Computed values

HSE06 gives KLa4P3Te2 [No. 166] a theoretical least direct gap of 1.05 eV, a theoretical band gap with spin-orbit coupling of 0.38 eV, a density of 4.95 g/cm³ and an energy above competing phases of 36 meV/atom.
HSE06 predicts that H5Mo2N8O2Re3 [No. 8] has a theoretical least direct gap of 1.29 eV.
HSE06 predicts that N2RbV [No. 15] has a theoretical least direct gap of 2.23 eV.
HSE06 predicts that MoS2Se2W [No. 51] has a theoretical least direct gap of 1.72 eV and a theoretical band gap with spin-orbit coupling of 1.29 eV. Measurements on MoS2Se2W (alloy, P63/mmc) find an optical gap of 1.74 eV (nanostructure, UV-Vis absorbance).
PBEsol predicts that lead metavanadate [No. 12] has a theoretical least direct gap of 2.10 eV. In the lab, PbV2O6 (Pnma) shows a band gap of 2.6 eV.
HSE06 gives Cs2LiMgAsTe [P21/m] a theoretical least direct gap of 2.24 eV and a theoretical band gap with spin-orbit coupling of 2.04 eV.
HSE06 predicts that CsSm2AsS2 [P-3m1] (remark: 4f levels left out) has a theoretical least direct gap of 2.01 eV and a theoretical band gap with spin-orbit coupling of 1.10 eV.
HSE06 gives K2O8RbTa [No. 121] a theoretical least direct gap of 5.62 eV.